Li2SiS3 (space group Cc); r2SCAN+rVV10; bulk modulus B: 41 GPa
In<sub>2</sub>O<sub>3</sub> (space group Pbcn, no. 60); r2SCAN; bulk modulus B: 183 GPa [measured: In2O3 (Ia-3): bulk modulus = 184 GPa (powder, synchrotron XRD in diamond anvil cell at room temperature)]
MnMg<sub>30</sub>CuO<sub>32</sub> (space group P4/mmm, no. 123); r2SCAN+U; bulk modulus B: 166 GPa
Zn<sub>9</sub>AgMn<sub>2</sub> (space group P4/mmm, no. 123); r2SCAN; bulk modulus B: 97 GPa
Ag<sub>5</sub>Sc (space group C2/m, no. 12); r2SCAN; bulk modulus B: 97 GPa
Zr10C9 (space group C2/c); r2SCAN; bulk modulus B: 207 GPa
Zr5Sb3N (space group P63/mcm); r2SCAN; bulk modulus B: 129 GPa
PtHfCa (space group P4/nmm, no. 129); r2SCAN+rVV10; bulk modulus B: 76 GPa